DFT results

Formula  Space group  System  Method  Remark  Result  experiment
In2AlP2Sb  P3m1  -  DFT (LDA)  -  cell volume per atom 25.9 Å³/atom  -
Pd4CuIn3  P4/mmm  -  DFT-r2SCAN  -  cell volume per atom 16.3 Å³/atom  -
Pd3Cu2Ge  #65  -3% uniaxial strain along [010]  DFT-PBEsol  without LO-TO splitting  highest phonon wavenumber at q = 0 (without LO–TO splitting) 230 cm^-1  -
SrCa2O3  Immm  -  DFT-PBEsol  -  cell volume per atom 15.5 Å³/atom  -
L12 Ag3In  -  +1% uniaxial strain along [111]  WC  doubtful: the k-mesh, or the interpolation on it, may be too coarse  elastic strain energy 0.180 meV per atom; uniaxial stress (tension positive) 0.649 GPa  -
molybdenum diphosphide  #12  at 6 GPa  DFT-HSE06  -  density of states N(E) averaged over approximately E_F ± 0.2 eV 0.113 states/eV per atom  -
La5YMo2O12  #1  -  DFT-r2SCAN  not the ground state  electron effective mass 1.86 m_e  -
GdPd2In  #71  -  PBEsol+U  -  computed electronic band gap 0.00 eV  -
VFe4Pd  F-43m  -  MACE-MPA-0 (machine-learned potential)  -  formation enthalpy -0.07 eV atom⁻¹  -
Ti2CN4  #164  -  DFT-r2SCAN  -  directional harmonic mean hole mass ⟨1/m_h*⟩⁻¹ 1.433 m_e; Voigt–Reuss–Hill shear modulus 28.61 GPa; Young's modulus (Voigt–Reuss–Hill average) 81.67 GPa; stiffness matrix element C11 224.6 GPa; stiffness matrix element C12 168.1 GPa  -
BaSrCa2P2O  #107  +1% uniaxial strain along [001]  HISS  -  cell volume per atom 24.6 Å³/atom  -
La3CuAl3Si2  #189  -  DFT (LDA)  -  density of states N(E) averaged over approximately E_F ± 0.2 eV 0.518 states/eV per atom  -
BaCuZnIn  #160  -  DFT-PBEsol  -  formation enthalpy -0.18 eV atom⁻¹  -
Mo3WO12  #8  at 6 GPa  DFT-r2SCAN  -  computed electronic band gap 1.44 eV  -
SbRh3  #221  -  PET-OMat-S (machine-learned potential)  -  formation enthalpy -0.25 eV atom⁻¹  -
Cs2KZrOH5  I4mm  -  GLLB-SC  -  computed electronic band gap 4.64 eV  -
MoWFe6Si4  #139  -  HSE03  -  density of states N(E) averaged over approximately E_F ± 0.4 eV 0.305 states/eV per atom; maximum zone-centre phonon frequency ω_max of the modelled cell 478.2 cm^-1  -
ZnSc2SnN4  #82  -  HISS  -  computed electronic band gap 4.16 eV  -
CaFeOSe  #4  -  DFT-PBEsol  -  magnetic moment 0.00 μ_B/atom  -
Ba2SrCa  Cmm2  -  PET-MAD-S 1.6 (machine-learned potential)  -  bulk modulus B 12 GPa  -
Zn5S4Se  #160  -  DFT-PBEsol  -  Debye temperature Θ_D from the average sound velocity 335.9 K  -
Heusler TiCu2Al  -  +3% uniaxial strain along [110]  DFT-HSE06  without LO-TO splitting  highest phonon wavenumber at q = 0 (without LO–TO splitting) 306 cm^-1  -
RbGaGeBrCl5  #1  -  MACE-MPA-0 (machine-learned potential)  doubtful: the cell and its end members may not have kept one structure  formation energy referenced to the P312 phases of RbGaGeBr6 and RbGaGeCl6 -2.623 meV per atom  -
WCo3  I4/mmm  -  PET-OMat-S (machine-learned potential)  -  cell volume per atom 11.7 Å³/atom  WCo3 (P63/mmc): volume = 11.69 Å³/atom (diffraction)
TaSeS  P2/m  -  r²SCAN+rVV10  -  density ρ 7.676 g cm⁻³; average nearest-neighbor distance 2.506 Å; a 5.917 Å; b 3.425 Å; lattice parameter c 12.60 Å; lattice parameter β (conventional cell) 98.49 deg  -
magnesium silicide  #225  -  SG4  without LO-TO splitting  highest phonon wavenumber at q = 0 (without LO–TO splitting) 287 cm^-1  highest zone-centre phonon = 267 cm⁻¹ (at 300 K)
Nb4CuGa  #97  -  DFT-HSE06  -  density of states N(E) averaged over approximately E_F ± 0.2 eV 0.585 states/eV per atom  -
Ca2Ru  #225  -  PET-OMAD-S (machine-learned potential)  -  longitudinal acoustic velocity (polycrystalline average) 3.827 km/s; transverse elastic wave velocity in the polycrystal 1.484 km/s; Debye temperature Θ_D from the average sound velocity 169.8 K  -
RbRhTe2  R-3m  -  LAK  -  formation enthalpy -0.72 eV atom⁻¹  -
MgZr2In  Cmmm  -  vdW-DF3-opt1  -  density of states N(E) averaged over approximately E_F ± 0.4 eV 0.848 states/eV per atom  -
RhGa2  #140  -  DFT-r2SCAN  doubtful  cell volume per atom 16.9 Å³/atom  -
MgZn2Se3  #156  -  PET-MAD-S 1.6 (machine-learned potential)  -  formation enthalpy -1.06 eV atom⁻¹  -